Calculated properties

ordered Mg$_{0.375}$Hg$_{0.625}$O (space group Pm) | MACE-MPA-0 (machine-learned potential) | polycrystalline shear modulus in the Voigt-Reuss-Hill approximation: 19.11 GPa | E$_{VRH}$: 53.39 GPa | Voigt-Reuss-Hill Poisson ratio ν$_{VRH}$: 0.397 | longitudinal wave velocity of the polycrystalline aggregate: 3.758 km s⁻¹ | transverse sound velocity v$_{t}$ of the polycrystalline aggregate: 1.555 km s⁻¹ | elastic Debye temperature θ$_{D}$: 208.7 K
EuKSb$_{3}$ (space group Fddd) | PBE+U | magnetic moment per atom: 0.00 μB/atom
NbWSe4 (space group P-6m2), +3.6% biaxial strain in the (0001) plane | PBE+D3(BJ) | volume per atom: 21.6 Å3/atom
ordered MgS$_{0.8}$Se$_{0.2}$ (space group Imm2) | GGA-PBEsol | calculated minimum vertical band gap: 2.812 eV
spinel V$_{2}$LiO$_{4}$, Fd-3m symmetry before optimization | GGA-PBE | volume per atom: 10.1 Å3/atom; vs measured: volume = 10.00 Å³/atom (295 K, diffraction)
LaScSi2O7 (space group C2), -1% biaxial strain in the (001) plane | GGA-PBE | strain energy per atom: 1.783 meV atom⁻¹ | average of the two in-plane principal stresses (tension taken as positive): -2.006 GPa
ordered Hf$_{0.25}$Zr$_{0.5}$Ti$_{0.25}$Si (space group Pm), -2% strain applied along the [001] axis | GGA-PBE | volume per atom: 16.8 Å3/atom
tungsten mononitride (WN) (space group P6$_{3}$mc) | PET-MAD-S 1.6 (machine-learned potential) | enthalpy of formation: -0.16 eV atom⁻¹; vs measured: WN (phase not stated): formation enthalpy = -24 kJ/mol, or -0.124 eV/atom